Calculated properties

Tl3SbS3 (space group R3m), +2.25% shear strain between [0001] and [1-100] / r²SCAN (remark: doubtful: the k-points may have missed a band edge, or a crossing of bands) / mean electron effective mass: 0.39 m_e; vs lab value: unstrained Tl3SbS3 (R3m): electron mass 0.12 m_e (10 K, from exciton line shapes in wavelength-modulated reflection)
SrPbTiSnO6 (space group Pmm2) / RPBE (remark: doubtful: it includes the strain energy of another functional's geometry) / formation energy: -2.0 eV/atom
caesium cadmium chloride (space group R3m), on the lattice of CsGeCl3 / GW (G₀W₀@PBE) / theoretical smallest direct gap: 4.332 eV; vs lab value: unstrained CsCdCl3 (P63/mmc): optical gap 4.75 eV (optical absorption)
NiPt (space group P-3m1) / LAK / net magnetic moment: 0.7 μB/atom; vs lab value: Ni0.5Pt0.5 (alloy, Fm-3m): saturation moment per atom 0.22 μB (average moment per atom)
MgZnAl4O8 (space group F-43m), +0.75% biaxial strain in the (001) plane / rigid-ion Morse (force field) / volume: 9 Å³/atom
Pb2SbTaO6 (space group Amm2) / GGA-PBEsol / hole mass (harmonic mean over directions): 0.482 m_e
PtNiGe2 (space group P2_1/m) / GGA-PBEsol / volume: 15 Å³/atom
HCoO2 (space group Cmcm) / LDA (remark: doubtful: it includes the strain energy of another functional's geometry) / formation energy: -1.4 eV/atom
WCrN (space group P4/nmm), -1% uniaxial strain along [110] / GGA-PBEsol / volume: 10 Å³/atom
CoNiCuGa (space group F-43m) / MACE-MPA-0 (machine-learned potential) / formation energy: -0.1 eV/atom
MgNiZn (space group Imma), at 3 GPa / GGA-PBEsol / volume: 14 Å³/atom
CoFe (space group Amm2), +2.4% biaxial strain in the (100) plane / GGA-PBEsol / longest distance from Co to its first shell of neighbours: 2.495 Å / strain normal to the (100) plane: -1.799 %